Computed values

r²SCAN+SOC gives Ba5SrLa2Sn8 [I4/mmm, tetragonal] a density of states within about 0.4 eV of the Fermi level of 0.547 states/eV per atom.

PBEsol predicts that Cd5OSe4 [I-4m2] has a formation energy of -0.61 eV per atom.

HSE06+D3 gives C3H5AuIN [P21/m, monoclinic] a computed smallest direct gap of 4.344 eV.

HSE06 predicts that CaCoSb2 [P4/nmm] (at 6 GPa) has a density of states within about 0.2 eV of the Fermi level of 0.246 states/eV per atom, a spin polarisation near the Fermi level of 30.80 % and a largest spin moment on one atom of 1.762 μB.

r²SCAN-L predicts that Ni5Au3In4 [P3m1, trigonal] has a density of states within about 0.4 eV of the Fermi level of 0.631 states/eV per atom.

PBEsol predicts that PbNb2O6 [Pmma] has a volume of 14.2 Å³ per atom. In experiments on PbNb2O6 (R3m), the volume is 13.62 Å³/atom (diffraction).

PBEsol predicts that VMnIrNi [Pmmm] (on the lattice of VMnIrRh) (remark: doubtful) has a mean distance to the nearest neighbour of 2.614 Å and a mean distance from the Ni site to its 12 nearest neighbours of 2.635 Å.

PBEsol gives α-Ta2C [P-3m1] (remark: doubtful: two programs disagree under PBEsol) a reflectance at 589 nm of 47.44 %, an extinction coefficient at 589 nm of 2.550 and an extinction coefficient at 193 nm of 2.053.

r²SCAN predicts that FeTl5Cd [Ama2, orthorhombic] (remark: doubtful: it includes the strain energy of another functional's geometry) has a formation energy of 0.29 eV per atom.

r²SCAN+D3(BJ) gives S [Pnnm, orthorhombic] a lattice constant a of 4.627 Å, a lattice constant b of 9.112 Å, a lattice constant c of 14.54 Å, a density of 2.085 g/cm³, a mean distance to the nearest neighbour of 2.049 Å and a shortest distance from S to its first shell of neighbours of 2.048 Å. As measured, it has a = 4.725, b = 9.104, c = 14.532 Å (diffraction, on the paper's own axes) and a density of 2.036 g/cm³ (S12 (orthorhombic)).

PBEsol+DMFT predicts that Mg2MoInO6 [R3] (+1% biaxial strain in the (0001) plane) has a largest lasting moment of a d shell in the paramagnet of 0.836 μB and a largest instantaneous moment of a d shell of 1.631 μB.

HSE06+D3 predicts that CS2 [Cmce, orthorhombic] (+3% biaxial strain in the (010) plane) has a computed band gap of 4.34 eV.